Task: estimate the vdW-DF2 result for Mn<sub>3</sub>Ta<sub>2</sub>O<sub>8</sub> in I4<sub>1</sub>/a, No. 88.
Answer: volume 12.9 Å³ per atom
Experiment gives Mn3Ta2O8 (I41/a) a volume of 11.81 Å³/atom (100 K, diffraction).

Task: estimate the DFT-LDA result for wurtz-stannite copper zinc silicon sulfide.
Answer: volume 17.0 Å³ per atom
As measured, Cu2ZnSiS4 (Pmn21) has a volume of 18.26 Å³/atom (296 K, diffraction).

Q: What does PBE+D3 give for chalcostibite copper antimony disulfide?
A: The volume is 20.1 Å³ per atom.
As measured, it has a volume of 20.69 Å³/atom (diffraction).

Task: estimate the DFT (PBEsol) result for CrC<sub>6</sub>O<sub>6</sub> (hexacarbonylchromium) in Pnma, No. 62.
Answer: volume 18.6 Å³ per atom
Experiment gives CrC6O6 (Pnma) a volume of 15.90 Å³/atom (diffraction).

Q: What does HSE06 hybrid DFT give for La<sub>4</sub>InSbS<sub>9</sub> in P4<sub>1</sub>2<sub>1</sub>2, No. 92?
A: The volume is 25.3 Å³ per atom.
In the lab, it shows a volume of 24.90 Å³/atom (293 K, diffraction).

Task: estimate the vdW-DF-cx result for gray arsenic.
Answer: volume 21.2 Å³ per atom
As measured, it has a volume of 21.53 Å³/atom (diffraction).

Task: estimate the rev-vdW-DF2 result for wurtzite cadmium selenide.
Answer: volume 29.0 Å³ per atom
As measured, it has a volume of 28.05 Å³/atom (diffraction).

Task: estimate the AM05 result for B2 ScRu in Pm-3m, No. 221.
Answer: volume 15.9 Å³ per atom
In the lab, it shows a volume of 16.43 Å³/atom (diffraction).